Calculated properties

[HSE06@PBE] AlGa3Zn2O8 (#166), +1.5% biaxial strain in (0001), no Poisson relaxation: calculated band gap = 4.4 eV
[HSE03] ordered Zr0.5Ti0.5S2 (#65) (remark: doubtful: the step to a band edge, which was taken from another method's bands, may not hold here): calculated band gap = 0.4 eV
[HSEsol] PZT 50/50 (#160): calculated band gap = 4.1 eV
[HSE06@PBE] HfCl4 (P2/c), +0.5% uniaxial strain along [001]: calculated band gap = 5.4 eV
[PBEsol] SnZr2Pb3O9 (#6): calculated band gap = 2.6 eV
[HSE06] Cu2O (Pn-3m), +1.5% uniaxial strain along [110]: calculated band gap = 2.0 eV; vs experiment: unstrained Cu2O (Pn-3m): band gap = 2.0 eV (bulk)
[rev-vdW-DF2] copper(II) sulfide (#216): calculated band gap = 0.0 eV
[PBE+D3(BJ)] ordered Ga0.5Al0.5N (#156): calculated band gap = 2.9 eV
[HSE06@PBE] Ga2AlIn3P6 (#157): calculated band gap = 1.6 eV
[PBE] CoMnB4 (#25): calculated band gap = 0.0 eV
[LDA] SnPbSeTe (P4/mmm), -3% uniaxial strain along [001]: calculated band gap = 0.0 eV
[HSE06@PBE] TlGeI3 (R3m), +1.6% uniaxial strain along [0001]: calculated band gap = 1.4 eV
[HSE06+D3(BJ)-ATM] Hg2Nb2O7 (Fd-3m): calculated band gap = 2.1 eV; vs experiment: band gap = 1.8 eV (n-type electrode)
[HSE06@PBE] yttrium pyrogermanate (#12): calculated band gap = 5.9 eV
[r2SCAN] Ni2Co2SiGe (#156), under an applied pressure of 2.5 GPa: calculated band gap = 0.0 eV
[r2SCAN] AlInPSb (#160), (0001) biaxial strain, ε = -2%: calculated band gap = 0.6 eV
[PBE+D3(BJ)] SnGeSSe3 (#156), +2% axial strain along [1-100] at fixed cross-section: calculated band gap = 0.0 eV
[PBE0] AlGaYN3 (#156), using the YScAlN3 cell parameters: calculated band gap = 2.9 eV
[PBEsol] Pd2CoRuSi8 (#10): calculated band gap = 0.0 eV
[r2SCANh] SnGeSi6 (P-42m): calculated band gap = 0.8 eV
[HSE06] SnVS4 (#12): calculated band gap = 0.0 eV
[HSE06@PBE] YLuO3 (P3m1): calculated band gap = 5.9 eV
[LDA] ordered GaP0.5As0.5 (#115), using the In2PAs cell parameters: calculated band gap = 0.0 eV; vs experiment: unstrained GaP0.5As0.5 (alloy, F-43m): band gap = 2.0 eV (300 K)
[PW91] high-temperature clinoenstatite (MgSiO3) (C2/c), +3% biaxial strain in the (001) plane, other dimensions held: calculated band gap = 4.4 eV; vs experiment: unstrained MgSiO3 (enstatite, Pbca): band gap = 8.8 eV (300 K, normal-incidence specular reflectance)